Simulation summary

compound; symmetry; case; theory; remark; result; observed
amorphous InGaZnO4 generated with a cooling rate of 270 K/ps; -; "O atom (bonded to 2 In and 1 Ga; to 3 In and 1 Ga without the defect; 3.45 Å from the defect) at interstitial H (charge -1; as a hydroxyl; nearest metals Zn at 2.4 Å, Ga at 2.4 Å, Ga at 2.8 Å, Ga at 3.4 Å and Ga at 3.6 Å)"; LAK on r2SCAN geometries; "such values missed their lab check; a learned potential made the glass; metals trap two of the electrons, and in HSE06 such forms are almost never as stable as charge +1; includes a lasting rearrangement of the glass"; oxygen-17 quadrupolar coupling C_Q 4.13 MHz; -
Si2/Mo(110); -; -; rev-vdW-DF2; this method missed its lab check; ΔEf [SiH4(g)/H2(g) reference] -2.38 eV; -
β-silicon nitride; -; carbon replacing nitrogen complexed with carbon replacing nitrogen, charge -1, spin 1/2, on the N site with 3 Si at a mean 1.73 Å and the N site with 3 Si at a mean 1.73 Å, about C3h symmetry, nucleus: Si with 4 N at 1.70 to 1.74 Å, 4.3 Å from the atom with the most spin, mean of 3 alike; PBEsol on HSE06 geometries; this charge is never the stable one; ∫(ρ↑ − ρ↓) dV over the atom's Voronoi cell -0.001 electrons; -
prereactive complex in the gas-phase abstraction reaction of Al(CH3)2Cl with OH forming Al(CH2)(CH3)Cl and H2O; -; spin multiplicity 2; PBE0-D3(BJ)//ωB97X-D3(BJ); not checked against measurements; H_rel (298 K, separated reactants as zero) -217.6 kJ mol⁻¹; -
LaGa6; P4/nbm; -; DFT-r2SCAN; -; "unit-cell edge length a 6.083 Å; c 7.682 Å"; a = 6.104, c = 7.705 Å (X-ray diffraction)
native copper oxide modeled as Cu2O(100) with 5.6 bridging OH nm⁻²; -; reaction O-H* + HfCl4 → O-HfCl3* + HCl, 1.43 nm² supercell; r2SCAN+rVV10; not checked against measurements; "energy of the adsorbed products relative to the separated reactants -0.95 eV; reaction energy including product desorption, relative to the separated reactants -0.87 eV; by-product desorption energy 0.07 eV"; -
sphalerite zinc telluride; -; copper interstitial defect, chemical potentials referenced to the elemental phases; r2SCAN+rVV10 with HSE06 band edges; "a lower state may be missing; not checked against measurements"; "E_form (EF at midgap) 1.58 eV; stable charge state q at midgap EF 1 e"; -
hydrogen-passivated silicon (111) surface; -; reaction H* + H* → H2(g) (recombinative desorption) at two neighbouring top atoms (Si-H and Si-H), 1.15 nm² surface cell; rev-vdW-DF2//r2SCAN+rVV10; not checked against measurements; "reaction energy including product desorption 2.28 eV; reaction energy, final state = products on the surface before desorption 2.22 eV; product desorption energy 0.06 eV"; -
oxidation of the Ge–Sn bond in the GeSn cluster model GeF3-SnH3 by H2O2 in aqueous solution; -; multistep oxidation in 1 M etchant with 3 extra explicit solvent waters; LC-ωPBE-D3(BJ)/SMD//B3LYP-D4; this method missed its lab check; "free energy of the pre-reaction complex with respect to the isolated reactants at 25 °C 30.8 kJ mol⁻¹; free energy ΔG of the first reaction intermediate (scissile bond intact) relative to the separate reactants at 25 °C 32.9 kJ mol⁻¹; Gibbs energy of the second transition state relative to the separated reactants (Ge-O forms and Sn-O breaks, 25 °C) 38.7 kJ/mol; second-intermediate free energy referenced to the free reactants (adduct, 25 °C) 34.2 kJ mol⁻¹; Gibbs energy of the third transition state relative to the separated reactants (Sn-O forms, Ge-Sn breaks and Ge-O breaks, 25 °C) 92.1 kJ/mol; Gibbs energy of the third intermediate relative to the separated reactants (with the bond broken and nothing in its place, 25 °C) 42.7 kJ/mol"; -
Nb2CP; P63/mmc; at the r2SCAN equilibrium geometry; LAK + Boltzmann transport with a constant relaxation time; the same calculation in r2SCAN missed its lab check on Hall coefficients for a constant mean free path; "ordinary Hall coefficient for B ∥ a and ωcτ ≪ 1 at 295 K (RH < 0 for electrons) -2.94 ×10⁻¹⁰ m³/C; RH (ordinary, B → 0, B ∥ c, T = 295 K, negative if electron-like) -1.61 ×10⁻¹⁰ m³/C; orientationally averaged weak-field ordinary Hall coefficient at 295 K -2.50 ×10⁻¹⁰ m³/C"; -
wurtzite AlN doped with 16.7% In on the cation sites; -; (0001) film, biaxial strain ε = +3%, one quasi-random cation arrangement in an Al40In8N48 cell; r2SCAN+rVV10; -; "effective coordination of Al atoms 4.0; mean bond length around Al 1.928 Å; effective coordination of In atoms 4.0; mean bond length around In 2.146 Å; effective coordination of N atoms 3.8; mean bond length around N 1.946 Å"; -
bare MgO(100); -; ligand transfer O* + CCl4 → O-CCl3* + Cl*, which hands Cl to a top Mg atom (originally bonded to 5 O), 1.41 nm² cell; RPBE//r2SCAN+rVV10; not checked against measurements; binding energy of the reactant on the surface before reaction (negative if bound) 0.28 eV; -
adlayer of atomic O on Si-terminated PtSi(011) (axes b < a < c); -; surface cell area 1.58 nm²; RPBE//rev-vdW-DF2; not checked against measurements; mean energy of formation per adsorbate from O2(g) at 0.6 per nm² -2.47 eV; -
the aqueous cleavage of the Si-N bond of Si(OH)3-NHSiF3 (a cluster model of silicon nitride) by F⁻; -; 3 further explicit waters, etchant at 1 mol/L, associative path; ωB97M-V/SMD//B3LYP-D4; "this method missed its lab check; ωB97M-V's Si-N barriers are far below those from measured etch rates"; "effective activation Gibbs energy at 25 °C (maximum rise above the lowest preceding minimum, reactants included) 67.9 kJ mol⁻¹; base-10 logarithm of the per-bond Eyring rate in s⁻¹ at 25 °C and an etchant concentration of 1 mol L⁻¹ 0.9; log_10 of the per-bond second-order Eyring rate constant (M⁻¹ s⁻¹) at 25 °C in the dilute limit 0.9"; -
RhO(CH2CHCHCH2)/Rh(211); -; -; RPBE//rev-vdW-DF2; the same calculation in rev-vdW-DF2 missed its lab check; energy of formation from Rh(s), CH4(g), H2O(g) and H2(g) 4.58 eV; -
Mo3Al; Pm-3n; interstitial F, most stable site, F taken from HF with release of H2; PBEsol on rescaled r2SCAN geometries; not checked against measurements; "dissolution energy neglecting zero-point vibrations 4.13 eV; heat of solution with the ZPE correction calculated in r2SCAN 4.10 eV"; -